Computed values

rutile MnF2 (P42/mnm); DFT (PBEsol); ΔEf -2.2 eV/atom; vs expt.: formation enthalpy -189 kcal/mol (single crystal, 298 K)
Cl2 Mo1 O1 (C2/m); r2SCAN+D3; ΔEf -1.5 eV/atom; vs expt.: formation enthalpy -126 kcal/mol (298 K)
Ir1 Zr1 (Pm-3m); PET-OMat (a learned potential that was trained on PBE), at its own relaxed structure and not DFT's; ΔEf -0.8 eV/atom
L12 PdAu3 (Pm-3m); SCAN; ΔEf -0.1 eV/atom; vs expt.: PdAu3 (alloy, Fm-3m): formation enthalpy -32 kJ/mol (298 K, direct reaction calorimetry)
L12 YPt3 (Pm-3m); DFT (PBEsol); ΔEf -1.0 eV/atom; vs expt.: formation enthalpy -347.6 kJ/mol (direct synthesis calorimetry)
Na5Al3F14 (P4/mnc); DFT (PBE); ΔEf -3.2 eV/atom; vs expt.: formation enthalpy -7581.4 kJ/mol (chiolite, single crystal, 298.15 K, solid-electrolyte emf)
L12 Pd3Pb; OFR2; ΔEf -0.3 eV/atom; vs expt.: formation enthalpy -118.4 kJ/mol, or -0.3068 eV/atom (high-temperature direct synthesis calorimetry)
Os1 Se2 (Pa-3); rVV10; ΔEf -0.1 eV/atom; vs expt.: formation enthalpy -120.1 kJ/mol, or -0.4149 eV/atom (cubic, 298 K)
B2 RuGa; PET-OMat (a learned potential that was trained on PBE), at its own relaxed structure and not DFT's; ΔEf -0.3 eV/atom; vs expt.: formation enthalpy -70.8 kJ/mol (give or take 0.024, by direct synthesis calorimetry)
α-FeP4; r2SCAN+rVV10; ΔEf -0.4 eV/atom
Ba2B6O9(OH)4 (P21); r2SCAN meta-GGA; ΔEf -2.4 eV/atom
B3 Na1 O5 (P21/c); vdW-DF2; ΔEf -2.6 eV/atom; vs expt.: formation enthalpy -2299.1 kJ/mol (monoclinic, 298 K)
Cl1 O3 Rb1 (R3m); r2SCAN meta-GGA; ΔEf -0.8 eV/atom; vs expt.: formation enthalpy -392.4 kJ/mol (298 K)
α-AlO(OH); optB88-vdW; ΔEf -2.5 eV/atom; vs expt.: formation enthalpy -999.4 kJ/mol (diaspore, 298.15 K)
Eu1 Ge3 Ir1 (I4mm); vdW-DF2; ΔEf -0.5 eV/atom
Na3Li(SO4)2·6H2O (R3c); revPBE; ΔEf -1.3 eV/atom
α-Mg3Bi2 (P-3m1); OFR2; ΔEf -0.3 eV/atom; vs expt.: formation enthalpy -30.3 kcal/mol (298 K)
Ba2 In1 Se5 Y1 (Cmc21); r2SCAN meta-GGA; ΔEf -1.9 eV/atom
tetragonal TlSe (I4/mcm); HSEsol; ΔEf -0.3 eV/atom; vs expt.: formation enthalpy -61.1 kJ/mol, or -0.317 eV/atom (tetragonal, 298 K)
cubic NiSe2; r2SCAN meta-GGA; ΔEf -0.3 eV/atom; vs expt.: formation enthalpy -108.9 kJ/mol (298 K, quoted from Gmelin's Handbook of Inorganic Chemistry)
orthorhombic perovskite NaMnF3; BEEF-vdW; ΔEf -2.7 eV/atom
Na2IrO3 (C2/m); r2SCAN, corrected for spin-orbit coupling; ΔEf -1.4 eV/atom
β-Na2S2 (P63/mmc); optB88-vdW; ΔEf -1.0 eV/atom; vs expt.: formation enthalpy -398 kJ/mol (powder, 298.15 K, experimental value quoted from the National Bureau of Standards tables)
Cd1 Cs1 In1 Te3 (C2/c); r2SCAN meta-GGA; ΔEf -0.8 eV/atom
tetragonal KBH4; DFT (PBE); ΔEf -0.4 eV/atom; vs expt.: KBH4 (Fm-3m): formation enthalpy -0.3928 eV/atom (298 K)
Fe2 Ga1 Mn1 (Fm-3m); rVV10; ΔEf -0.1 eV/atom
FeB-type TiSi (Pnma); DFT (PBE); ΔEf -0.8 eV/atom; vs expt.: formation enthalpy -164.6 kJ/mol, or -0.853 eV/atom (298 K)
Al1 Nb1 Ni2 (Fm-3m); vdW-DF-cx; ΔEf -0.4 eV/atom
A15 Ti3Ir (Pm-3n); r2SCAN, corrected for spin-orbit coupling; ΔEf -0.6 eV/atom
Ta4AlC3 (P63/mmc); MS2; ΔEf -0.5 eV/atom
sulvanite Cu3NbS4; r2SCAN meta-GGA; ΔEf -0.7 eV/atom
chalcopyrite AgFeSe2; BEEF-vdW; ΔEf -0.2 eV/atom